Simulation summary

At the MACE-MPA-0 (machine-learned potential) level, FeMn3Te4 (C2/m) shows a bulk modulus of 36 GPa.
At the GGA-PBE level, clinopyroxene MgGeO3 (C2/c) (+3% uniaxial strain along [001]) shows a mean electron mass of 0.34 m_e.
At the DFT-LDA level, Co4NiSi10 (R-3m) (+0.8% biaxial strain in the (10-10) plane) shows a density of states within about 0.4 eV of the Fermi level of 0.276 states/eV per atom, an energy relative to the unstrained cell of 1.569 meV/atom and a mean in-plane stress, positive in tension of 2.522 GPa.
At the GGA-PBEsol level, PbNb2O6 (R3) (+0.5% biaxial strain in the (0001) plane) shows a theoretical smallest direct gap of 2.664 eV.
According to r2SCAN meta-GGA, CdHgSSe (R3m) (-1.5% uniaxial strain along [0001]) has a theoretical smallest direct gap of 0.186 eV.
At the HSE06 hybrid DFT level, PbSrTi2O6 (P4/mmm) (at 10 GPa) shows a theoretical band gap of 2.62 eV. Measurements on Pb0.5Sr0.5TiO3 (alloy) find an optical gap of 3.55 eV (film).
According to GGA-PBEsol, VMn2Tl (Fm-3m) (remark: doubtful) has an elastic Debye temperature of 202.8 K.
According to MACE-MPA-0 (machine-learned potential), YIn3Ga2N6 (P3m1) has an energy of formation of -0.09 eV/atom.
At the GGA-PBE level, GaAl3O6 (R3) (+5.4% shear strain between [11-20] and [0001]) shows a hole mass (harmonic mean over directions) of 1.819 m_e.
According to MACE-MPA-0 (machine-learned potential), AgInSeS (I2_12_12_1) has a volume of 27.2 Å³/atom.
According to GGA-PBE, HfFeAl (Amm2) has a largest spin moment on one atom of 1.780 μB.
According to GGA-PBE, Y2InGa3N6 (P31m) has a mean electron mass of 0.17 m_e.
At the PBE+D3(BJ) level, Re2SSe3 (P-6m2) shows a volume of 18.3 Å³/atom.
At the GGA-PBE level, SnGeO4 (F-43m) (remark: doubtful) shows a hole mass (harmonic mean over directions) of 2.650 m_e.
According to PBE+D3(BJ), K2NiF4-type Rb2MgF4 (I4/mmm) has a volume of 16.5 Å³/atom.
At the GGA-PBE level, Si5GeN8 (Pm) (+3% biaxial strain in the (001) plane) shows a lattice constant a of 7.948 Å, a lattice constant b of 3.044 Å, a lattice constant c of 7.676 Å, a density of 3.394 g/cm³, a mean distance to the nearest neighbour of 1.761 Å and a shortest distance from Si to its first shell of neighbours of 1.727 Å.
According to GGA-PBEsol, BaSb2 (P2_1/m) has a shortest distance from Sb to its first shell of neighbours of 2.903 Å and a longest distance from Sb to its first shell of neighbours of 2.940 Å.
At the MACE-MPA-0 (machine-learned potential) level, Bi2CoAlO6 (R3) shows a shear modulus (Hill average) of 43.23 GPa, a Young's modulus (Hill average) of 112.1 GPa, an elastic constant C11 of 198.4 GPa, an elastic constant C12 of 103.1 GPa, an elastic constant C13 of 34.23 GPa and an elastic constant C33 of 131.3 GPa.
At the AM05 level, KHgAs (P63mc) shows a volume of 32.9 Å³/atom. As measured, KHgAs (P63/mmc) has a volume of 29.24 Å³/atom (diffraction).
At the r2SCAN+D3(BJ) level, Hf3S2Se3Te (P3m1) (+2.4% biaxial strain in the (0001) plane) shows a volume of 25.9 Å³/atom.
According to GGA-PBE, V3Ag4Si6 (I4/mmm) has a net moment of 0.00 μB/atom.
According to GGA-PBEsol, ZrGeSi2O8 (Pm) has a lowest optical phonon at the zone centre (negative if imaginary) of 139.4 cm⁻¹.
At the DFT-LDA level, MnCoSe (F-43m) (remark: without LO-TO splitting) shows a top optical phonon of 269 cm-1.
At the GGA-PBE level, Ba4PbSn5O15 (P4/mmm) (+2.25% shear strain between [100] and [001]) shows a mean electron mass of 0.17 m_e.